{"compound": "Rb₃NbSeTe₃", "space_group": "#160", "method": "PET-MAD-S 1.6 (machine-learned potential)", "volume [Å³/atom]": 41.8}
{"compound": "Sn₃Si₅GeC₃", "space_group": "#8", "system": "ε_biax = -3% in the (001) plane", "method": "vdW-DF2", "volume [Å³/atom]": 18.8}
{"compound": "Ti₂N (dititanium nitride)", "space_group": "#164", "method": "LDA", "volume [Å³/atom]": 11.8, "measured": "Ti2N (I41/amd): volume 12.58 Å³/atom (diffraction)"}
{"compound": "Rb₂AuI", "space_group": "#166", "method": "r²SCAN", "volume [Å³/atom]": 46.5}
{"compound": "DyMn2O6", "space_group": "P-31m", "method": "SevenNet-0 (machine-learned potential)", "remark": "not the ground state", "volume [Å³/atom]": 11.7}
{"compound": "Ga₅N₂Sb₃", "space_group": "#44", "method": "r²SCAN", "volume [Å³/atom]": 18.9}
{"compound": "KLiF₂", "space_group": "#12", "method": "GGA-PBEsol", "volume [Å³/atom]": 14.3}
{"compound": "ScCuCo2C", "space_group": "P4/mmm", "method": "r²SCAN", "remark": "doubtful: the cells may be in different spin or electronic states, so their differences needn't come from the stated change", "volume [Å³/atom]": 11.3}